DFT results

## MgZn$_{2}$SSe$_{2}$ (#156)
DFT-r2SCAN results
density: 4.197 g/cc
mean NN distance: 2.414 Å
unit cell dimension a: 4.009 Å
c-axis length: 9.811 Å
mean Mg-site bond distance (CN = 4): 2.478 Å

## Mg$_{3}$Zr$_{2}$O$_{7}$ (#36)
DFT-PBEsol results
electron effective mass m*: 2.67 mₑ

## CaAgAs (#194), +3% uniaxial strain along [11-20]
DFT-r2SCAN results
strain energy: 6.098 meV atom⁻¹
uniaxial tensile stress (negative in compression): 2.970 GPa

## Sb$_{3}$B$_{5}$N$_{8}$ (#156)
DFT-r2SCAN results
D(E) averaged from about 0.4 eV below to about 0.4 eV above E$_{F}$: 0.081 states/eV per atom

## NbAs (P-6m2)
DFT-PBEsol results
lowest optical phonon frequency at Γ (imaginary shown as negative): 264.3 cm-1

## As$_{2}$STe$_{2}$ (#8)
r2SCAN+D3(BJ) results
ΔE$_{f}$: 0.0 eV per atom

## TaNb$_{6}$N$_{7}$ (#148)
PET-OMat-S (machine-learned potential) results
cell volume per atom: 11 A^3/atom

## BiSbTe$_{3}$ (#12), C2/m order with 67% unlike pairs
DFT-HSE06 results
theoretical band-gap energy: 0.3 eV

## MgZnSSe (P3m1)
CHGNet 0.3.0+D3(BJ) (machine-learned potential) results
cell volume per atom: 23 A^3/atom

## TaV$_{5}$CN$_{5}$ (#156)
DFT-r2SCAN results
density: 7.919 g/cc
mean NN distance: 2.060 Å
unit cell dimension a: 2.941 Å
c-axis length: 14.49 Å
mean V-site bond distance (CN = 6): 2.069 Å

## ordered Rb$_{0.5}$K$_{0.5}$H (#123)
WC results
direction-averaged hole mass m$_{h}$ (harmonic mean): 0.928 mₑ

## ordered Mg$_{0.25}$Zn$_{0.75}$O (#44)
DFT-PBEsol results
ΔE$_{f}$: -1.8 eV per atom

## In$_{5}$GaS$_{6}$, freestanding sheet, on the lattice of In5GaSe6
HSE06@PBE results
theoretical lowest direct bandgap: 2.116 eV

## ordered Y$_{2}$Hf$_{0.5}$Zr$_{0.5}$SiO$_{7}$ (#8)
DFT-PBE results
ΔE$_{f}$: -3.4 eV per atom

## Ga$_{2}$InP$_{2}$Sb (#156)
DFT-r2SCAN results
lowest optical phonon frequency at Γ (imaginary shown as negative): 42.39 cm-1

## ordered Mg$_{0.25}$Cd$_{0.5}$Zn$_{0.25}$O (#6)
DFT-PBE results
theoretical lowest direct bandgap: 0.538 eV

## NiCuSn$_{2}$ (#51)
DFT-PBE results
cell volume per atom: 19 A^3/atom

## ZrPtGe (F-43m)
DFT (LDA) results
theoretical lowest direct bandgap: 1.900 eV

## In$_{3}$ScO$_{6}$ (#146), +1.5% shear strain between [1-100] and [11-20]
HSE03 results
theoretical lowest direct bandgap: 3.347 eV

## In2NiF4 (I4/mmm)
LDA+U results
remark: not the ground state
magnetic moment per atom: 0.3 Bohr magnetons per atom

## Nb$_{2}$Ge (#164)
DFT-PBEsol results
elastic Debye temperature θ$_{D}$: 291.3 K

## Ga$_{5}$AlP$_{6}$ (#146)
DFT-PBEsol results
theoretical band-gap energy: 1.4 eV

## ordered In$_{0.75}$Ga$_{0.25}$P (#25), +3% biaxial strain in the (001) plane, other dimensions held
HSE06@PBE results
theoretical lowest direct bandgap: 1.097 eV
measured: In0.75Ga0.25P (P63mc): band gap = 1.6 eV (nanostructure, 10 K, photoluminescence assigned to band-to-band emission)

## Zn$_{2}$InGaO$_{5}$ (#194), +4.5% biaxial strain in the (0001) plane
DFT-PBE results
theoretical lowest direct bandgap: 1.184 eV
measured: unstrained Zn2InGaO5 (P63/mmc): band gap = 3.23 eV (powder, optical gap)